When W2Te in C2/m, #12 is calculated with r2SCAN meta-GGA, the volume is 19.8 A^3/atom.
We ran HSE06 hybrid DFT on ordered Mg0.2Hg0.4Zn0.4Se in I-4m2, #119 and found that its formation energy is -0.74 eV/atom.
We ran r2SCAN meta-GGA on PdIrGe in P4/nmm, #129 (+2% (100) biaxial strain) and found that its lattice constant c is 6.373 Å, its ρ_calc is 12.81 g cm⁻³, its mean distance to the closest neighbouring atom is 2.424 Å, its shortest Ir–X distance (X in the first shell) is 2.466 Å, its longest Ir–X distance (X = first-shell neighbor) is 3.161 Å and its lattice strain Δd/d_0 of the (100) planes is -2.406 %.
We ran HSE06 hybrid DFT on SrO2 in I4/mmm, #139 (uniaxial strain ε = +1% along [100]) and found that its calculated E_g (direct) is 4.542 eV, its energy difference ΔE with respect to the unstrained lattice is 0.679 meV per atom and its uniaxial stress (+ tensile, − compressive) is 1.489 GPa.
When AlB2N3 in P-6m2 is calculated with HSE06 hybrid DFT, the calculated E_g (direct) is 0.955 eV.
We ran WC on MgLa2CrO6 in R-3 (+1.6% biaxial strain in the (0001) plane) and found that its net magnetization is 0.20 μ_B/atom.
We ran HSE06 hybrid DFT on ordered Sn0.5Ge1.5C3 in I-4m2, #119 (remark: doubtful: it includes the strain energy of another functional's geometry) and found that its formation energy is 0.92 eV/atom.
We ran HSE06 hybrid DFT on Al2Mg3O6 in R3m, #160 and found that its Debye temperature from elastic constants is 658.4 K.
We ran MACE-MPA-0 (machine-learned potential) on Cu4Ni3Ir in Cmm2, #35 (remark: without LO-TO splitting) and found that its highest optical phonon frequency at Γ is 250 1/cm.
When Al2RuTi in F-43m, #216 (+1.5% (111) biaxial strain) is calculated with r2SCAN meta-GGA, the electron effective mass is 0.40 mₑ.
When Ni3Ge4 in R-3m, #166 is calculated with PBEsol+DMFT, the long-time d-shell moment in the paramagnet (maximum over sites) is 0.042 μB, the largest instantaneous d-electron local moment is 0.995 μB and the m*/m_band is 1.142.
We ran PET-OMAD-S (machine-learned potential) on In6AgBa in P4/mmm, #123 and found that its volume is 27.0 A^3/atom.
When TaTiSi in P4/nmm is calculated with HSE06 hybrid DFT (remark: without LO-TO splitting), the highest optical phonon frequency at Γ is 398 1/cm.
We ran r2SCAN meta-GGA on MgIr2Al2 in Pmmn and found that its formation energy is -0.68 eV/atom.
We ran SCAN+rVV10 on BiTiBaNaO6 in F-43m, #216 (-1% (001) biaxial strain) and found that its energy difference ΔE with respect to the unstrained lattice is 3.346 meV per atom and its mean biaxial stress (tension positive) is -3.689 GPa.
When La12Zn3Al in P4/mmm is calculated with DFT (PBEsol), the volume is 28.6 A^3/atom.
When AuLiH2S2 in Pm, #6 is calculated with DFT (PBEsol), the electron effective mass is 0.24 mₑ.
We ran SevenNet-l3i5 (machine-learned potential) on 6H-ZnS in P63mc (-3% uniaxial strain along [11-20]) and found that its volume is 20.0 A^3/atom. As measured, unstrained ZnS (16-layer polytype, P63mc) has a volume of 19.78 Å³/atom (diffraction).
When GaCo4 in I4/m, #87 is calculated with r2SCAN meta-GGA (remark: doubtful), the orbital magnetic moment of the most magnetic element is 0.067 μB.
We ran HSE06@PBE on Ga5P3As2 in C2 (-3% biaxial strain in the (010) plane) and found that its calculated E_g (direct) is 2.273 eV. Measurements on GaP0.6As0.4 (alloy, F-43m) find a smallest direct gap of 2.16 eV (polycrystal, 1e+17 carriers per cm³, 300 K, electroreflectance).
We ran DFT (PBEsol) on ordered Cs0.5K0.5ZnAs in P-3m1, #164 and found that its electron effective mass is 0.05 mₑ.
We ran PET-MAD-S 1.6 (machine-learned potential) on In4B2Sb3As3 in P-4m2 (remark: without LO-TO splitting) and found that its highest optical phonon frequency at Γ is 525 1/cm.
We ran HSE06 hybrid DFT on HgIn7 in Fm-3m and found that its density of states N(E) averaged over approximately E_F ± 0.2 eV is 0.430 states/eV per atom.
We ran optB88-vdW on Zn2RuZr3 in I4/mmm, #139 (I4/mmm atomic arrangement with 67% mixed pairs) (remark: doubtful: it includes the strain energy of another functional's geometry) and found that its relative energy vs. P4/mmm ordering is 45.99 meV per atom.
We ran r2SCAN meta-GGA on SnY2Te4 in Cm, #8 (external pressure of 1 GPa) and found that its electron effective mass is 0.37 mₑ.
When C26H20N2O4Se4 in C2/c, #15 is calculated with DD-PBE0, the calculated VBM–CBM gap is 2.22 eV.
When HfPtO4 in C2/m is calculated with r²SCAN+D3(BJ), the directionally averaged hole effective mass (harmonic mean) is 1.615 mₑ and the total energy with respect to the I41md structure is 178.3 meV per atom.
We ran PET-MAD-S 1.6+D3(BJ) (machine-learned potential) on C7H3ClN2O2 in P-1, #2 (external pressure of 6 GPa) and found that its volume is 9.8 A^3/atom. In the lab, C7H3ClN2O2 (P-1) at ambient pressure shows a volume of 12.91 Å³/atom (294 K, diffraction).
When GaHgCsF6 in P312, #149 is calculated with HSE06 hybrid DFT, the calculated VBM–CBM gap is 5.18 eV.
We ran DFT (PBEsol) on Sn2Cu2Ce in I4/mmm, #139 and found that its ρ_calc is 8.185 g cm⁻³, its mean distance to the closest neighbouring atom is 2.712 Å, its lattice parameter along the a axis is 4.361 Å, its lattice constant c is 10.77 Å and its avg. NN distance at the Sn site (5 neighbors) is 2.588 Å.
We ran GAM on ordered In0.4Ga0.6As0.4Sb0.6 in R3m, #160 (fixed In2Ga3P2Sb3 cell) and found that its calculated VBM–CBM gap is 0.00 eV.
When GaZn2Cu5 in I4/mmm, #139 is calculated with DFT (PBEsol), the volume is 12.2 A^3/atom.